Task: estimate the r²SCAN+SOC result for a (001)-cut slab of NiSi (nickel monosilicide) (about 8 Å thick, with Ti for the outermost Ni).
Answer: work function 3.77 eV

Q: What does GGA-PBE give for a (110)-cut slab of FeAl (iron monoaluminide) (about 8 Å thick, with Rh for the outermost Al)?
A: The work function is 4.59 eV.

Task: estimate the PBE+D3(BJ) result for Heusler LuCu2In (110) (Fm-3m) (9.3 Å film).
Answer: work function 3.83 eV

Q: What does GGA-PBEsol give for η-AuSn4 (001) (Ccce) (13.0 Å film)?
A: The work function is 4.30 eV.

Task: estimate the RPBE result for hexagonal LiPt (11-20) (P-6m2) (8.3 Å film).
Answer: work function 3.67 eV

Q: What does GGA-PBEsol give for the (010) surface of WMoO5 (Amm2) (3.7 Å film)?
A: The work function is 4.80 eV.

Task: estimate the r2SCAN meta-GGA result for monoclinic ReGe2 (100) (C2/m) (4.0 Å film).
Answer: work function 4.61 eV

Task: estimate the GGA-PBE result for a (0001) film of Zr (about 8 Å thick, with Ta for the outermost Zr).
Answer: work function 4.33 eV

Task: estimate the GGA-PBE result for cubic Ta3Cu (111) (Pm-3m) (7.0 Å film).
Answer: work function 4.63 eV

Q: What does DFT-LDA give for a 2D slab of trigonal TiSSe (P3m1) (1 layer) (remark: doubtful)?
A: The work function is 5.68 eV.

Q: What does PW91 give for orthorhombic ZrNb2 (010) (Fmmm) (9.9 Å film)?
A: The work function is 4.32 eV.

Q: What does GGA-PBEsol give for orthorhombic HfW (100) (Cmmm) (11.7 Å film)?
A: The work function is 3.80 eV.

Q: What does GGA-PBEsol give for the (010) surface of SrHfRu4Si4 (C2/m) (4.1 Å film)?
A: The work function is 4.24 eV.

Q: What does r2SCAN meta-GGA give for tetragonal Fe2CoNi (110) (P4/mmm) (4.0 Å film) (remark: doubtful: the cells may differ in a second way, such as a distortion that only some of them made, so their differences needn't come from the stated change)?
A: The work function is 4.84 eV.

Task: estimate the DFT-LDA result for a 2D slab of hexagonal NbS2 (niobium(IV) sulfide) (P6_3/mmc) (3 layers).
Answer: work function 6.36 eV

Task: estimate the r2SCAN meta-GGA result for Li at a substitutional site (Li_C) in a sheet of C (carbon) (2.08% Li) (remark: doubtful).
Answer: work function 4.43 eV

Task: estimate the GGA-PBE result for P substituting for Se in a sheet of BiSbSeTe2 (1 in 4).
Answer: work function 5.11 eV

Task: estimate the GGA-PBEsol result for tetragonal Ti2NbN3 (001) (I4/mmm) (12.8 Å film).
Answer: work function 3.24 eV

Task: estimate the GGA-PBEsol result for monoclinic ordered W0.5Mo0.5Si2 (100) (C2/m) (7.8 Å film).
Answer: work function 4.51 eV

Task: estimate the GGA-PBE result for the (10-11) surface plane of rhombohedral B6P (boron subphosphide) (R-3m) (9.5 Å film).
Answer: work function 5.78 eV

Q: What does GGA-PBE give for orthorhombic ZrTa4C5 (010) (Immm) (9.0 Å film)?
A: The work function is 3.45 eV.
As measured, Ta0.8Zr0.2C (alloy) has a work function of 4.01 eV (polycrystal, 1800 K, effective work function for A = 120 A/cm2/K2, vacuum hot-pressed, thermionic emission).

Q: What does GGA-PBEsol give for orthorhombic BaCuF4 (010) (Cmc2_1) (7.1 Å film)?
A: The work function is 6.03 eV.

Q: What does DFT-LDA give for a 2D slab of 1T'-molybdenum(IV) telluride (1 layer)?
A: The work function is 4.70 eV.
In experiments on MoTe2 (1T' (monoclinic), P21/m), the work function is 4.5 eV (film, UPS).

Q: What does r2SCAN meta-GGA give for rhombohedral In2Au3Sb5 (11-20) (R3m) (6.7 Å film)?
A: The work function is 4.58 eV.